Simulation summary

compound; symmetry; functional; result; measured
zircon-type holmium vanadate; -; r²SCAN0; E_form -3.36 eV/atom; -
LaIr3; R-3m; GGA-PBE; "lattice constant a 5.413 Å; unit-cell parameter c 26.690 Å"; a = 5.32, c = 26.34 Å (rhombohedral PuNi3 type, hexagonal setting, diffraction)